Computed values

compound, symmetry, system, observed, method, remark, result
wurtzite GaP, -, +1.5% biaxial strain in the (11-20) plane, "GaP (wurtzite, P63mc): band gap = 2.13 eV (nanostructure, 4 K)", r²SCAN, -, calculated minimum direct energy gap 1.694 eV
NiCuTe, F-43m, at 5 GPa, -, r²SCAN, -, D(E) averaged from about 0.2 eV below to about 0.2 eV above EF 0.476 states/eV per atom; mean carrier speed at the Fermi energy 6.489 10⁵ m/s
ZnCdO2, P4/mmm, -, -, vdW-DF3-opt2, -, mean atomic volume 11.8 Å³/atom
Nb2Ru, P-3m1, -, -, r2SCAN-L, -, formation enthalpy -0.25 eV per atom
TiAuB, P-3m1, -, -, HISS, -, calculated energy band gap 0.00 eV
Mg4TeSe3, Pm-3m, +1% biaxial strain in the (111) plane, -, r²SCAN, without LO-TO splitting, maximum zone-center phonon frequency (no LO-TO splitting) 263 cm-1
W, -, +1.5% uniaxial strain along [110], unstrained W (Im-3m): volume = 15.85 Å³/atom (diffraction), OFR2, -, mean atomic volume 15.9 Å³/atom
PdSnBi2, Cmmm, on the lattice of PdSnSb2, -, r²SCAN, -, average nearest-neighbour interatomic distance 2.747 Å; average of the 7 shortest interatomic distances from the Bi site 3.018 Å
Ba2SrMn2O8, R-3m, "+1.5% biaxial strain in the (0001) plane, other dimensions held", -, r²SCAN, -, magnetic moment per atom 0.31 μB/atom
rutile GeO2, -, +1.8% shear strain between [001] and [100], "unstrained GeO2 (rutile, P42/mnm): highest zone-centre phonon = 870 cm⁻¹ (single crystal, nonpolarized backscattering Raman)", rigid-ion Morse (force field), without LO-TO splitting, maximum zone-center phonon frequency (no LO-TO splitting) 975 cm-1
AlN, -, "+1% uniaxial strain along [0001], other dimensions held", -, MEAM (force field), -, strain energy per atom 1.157 meV per atom; axial stress under uniaxial loading (tensile positive) 3.540 GPa
half-Heusler TaFeSb, F-43m, -, "a = 5.938 Å (cubic half-Heusler, ceramic, powder XRD)", r²SCAN, -, unit-cell parameter a 5.916 Å; density 11.50 g/cm^3; average nearest-neighbour interatomic distance 2.562 Å; d_min(Fe–first shell) 2.562 Å; largest Fe–ligand distance in the first coordination shell 2.562 Å
Sc2ZrIn, P4/mmm, "+2% biaxial strain in the (001) plane, other dimensions held", -, r²SCAN, -, "D(E) averaged from about 0.2 eV below to about 0.2 eV above EF 0.895 states/eV per atom; mean carrier speed at the Fermi energy 3.246 10⁵ m/s; strain energy per atom 9.132 meV per atom; average in-plane normal stress (+ tensile, − compressive) 3.018 GPa"
CdZn3S2Se2, Cmm2, -, -, r²SCAN, -, mean atomic volume 22.5 Å³/atom
Ag2HgI4, P-42m, -, -, GGA-PBEsol, doubtful, mean high-frequency relative permittivity 6.024; direction-averaged n(0) 2.454
MgY3C, Pm-3m, +3% uniaxial strain along [110], -, LDA, -, calculated energy band gap 0.00 eV
Co2NiSi3P6, C2, -2.4% biaxial strain in the (010) plane, -, r²SCAN, -, unit-cell parameter a 11.52 Å; unit-cell parameter b 5.129 Å; cell length c 7.131 Å; density 3.800 g/cm^3; average nearest-neighbour interatomic distance 2.165 Å; d_min(Ni–first shell) 2.164 Å
TiSi2C3, P63mc, +2% uniaxial strain along [0001], -, GGA-PBEsol, -, strain energy per atom 5.259 meV per atom; axial stress under uniaxial loading (tensile positive) 7.599 GPa
BeAl2SiP4, I-42m, -, -, GGA-PBEsol, -, hole effective mass (harmonic mean over directions) 0.333 m0; G_Hill 54.75 GPa; Young's modulus (Voigt–Reuss–Hill average) 136.8 GPa; elastic tensor component C11 139.3 GPa; elastic tensor component C12 63.88 GPa
MoW3O8, Pm-3m, -, -, r²SCAN, -, highest Gamma-point phonon wavenumber of the calculated cell 703.7 cm-1; largest single-site spin moment (m_max) 1.529 μB
InGaAlN3, P3m1, -, -, r2SCAN+D3(BJ), doubtful: it includes the strain energy of another functional's geometry, formation enthalpy -0.71 eV per atom
Hg2MnZnS2Se2, P1, -, -, GGA-PBEsol, -, magnetic moment per atom 0.00 μB/atom
Ca6Bi3IBr2, C2/m, -, -, r²SCAN, -, density 4.689 g/cm^3; average nearest-neighbour interatomic distance 3.164 Å; unit-cell parameter a 8.045 Å; unit-cell parameter b 13.92 Å; cell length c 7.778 Å; β angle of the conventional unit cell 110.2 °
SrIrAl4Si2, P4/mmm, on the lattice of CaIrAl4Si2, -, LDA, -, calculated energy band gap 0.00 eV
zinc-blende AlP, F-43m, -, "smallest direct gap = 3.63 eV (zincblende, 4 K, optical)", HLE17, -, calculated minimum direct energy gap 3.916 eV
MoNbCu3Al3, P4mm, -, -, r²SCAN, -, mean atomic volume 14.2 Å³/atom
SiO2, C2, "-2.4% biaxial strain in the (010) plane, other dimensions held", -, SevenNet-0+D3(BJ) (machine-learned potential), -, minimum optical phonon frequency ω_min at the Γ point (imaginary modes negative) 34.25 cm-1
Cs2VI3F, Immm, -, -, HSE, -, magnetic moment per atom 0.43 μB/atom
Cd3Se2S, Cmc21, -, -, HSE, -, calculated energy band gap 1.78 eV
CaAgAl4Ge2, R-3m, -, -, HSE, -, D(E) averaged from about 0.2 eV below to about 0.2 eV above EF 0.146 states/eV per atom
Hf4CO3, P4/mmm, on the lattice of Hf4CN3, -, HSE, -, calculated energy band gap 0.00 eV
hexagonal CdSe, -, -, volume = 28.05 Å³/atom (diffraction), LDA, -, mean atomic volume 26.9 Å³/atom